First-principles data

AlMo2Nb (P4/mmm, No. 123) was studied in hybrid DFT (HSE06), where its volume equals 15.8 Å³/atom.

MgSrPF (P4/nmm, No. 129) was studied in WC, where its heat of formation equals -2.08 eV per atom.

Pt4W (I4/m, No. 87) was studied in vdW-DF-C09, where its density of states within about 0.4 eV of the Fermi energy equals 0.823 states/eV per atom.

Within DFT (PBEsol), ScRbSeS (Pm, No. 6) (3:3 superlattice) (remark: doubtful) is found to have an effective mass of electrons of 0.72 m0.

Within hybrid DFT (HSE06), TiMg2GeO6 (Amm2, No. 38) (2:2 superlattice) is found to have a calculated band gap E_g of 3.81 eV.

GaPdNiSrSi (P4/nmm, No. 129) (1:1 superlattice) was studied in SevenNet-0 (machine-learned potential), where its modulus of rigidity (Hill average) equals 18.89 GPa, its Hill Young's modulus E_H equals 52.86 GPa, its elastic stiffness constant C11 equals 112.0 GPa, its elastic stiffness constant C12 equals 64.15 GPa, its elastic stiffness constant C13 equals 80.66 GPa and its elastic stiffness constant C33 equals 121.8 GPa.

Pd3Cu3Co2 (Pmmm, No. 47) (1:1 superlattice) was studied in PBEsol+DMFT, where its largest long-lived d-shell local moment in the paramagnetic state equals 1.886 μB and its max. instantaneous d moment equals 1.979 μB.

cobalt disilicide (I4/mcm, No. 140) was studied in mBEEF, where its density of states within about 0.4 eV of the Fermi energy equals 0.329 states/eV per atom.

LuGdO3 (P3m1, No. 156) (1:1 superlattice) was studied in DFT (r2SCAN), where its transverse wave speed c_T in a polycrystalline solid equals 2.229 km/s and its elastic Debye temperature θ_D equals 313.9 K.

Within MACE-MPA-0 (machine-learned potential), IrPtCu (C2/m) is found to have a volume of 14.1 Å³/atom.

Within DFT (PBEsol), AlPtCoTi (Pmma, No. 51) is found to have a volume of 13.6 Å³/atom.

Within r2SCAN-L, B11 TiAg (P4/nmm) (remark: doubtful: it includes the strain energy of another functional's geometry) is found to have a heat of formation of -0.04 eV per atom. Experiment gives TiAg (P4/nmm) a formation enthalpy of -3.199 kJ/mol, or -0.01658 eV/atom (powder, direct synthesis calorimetry).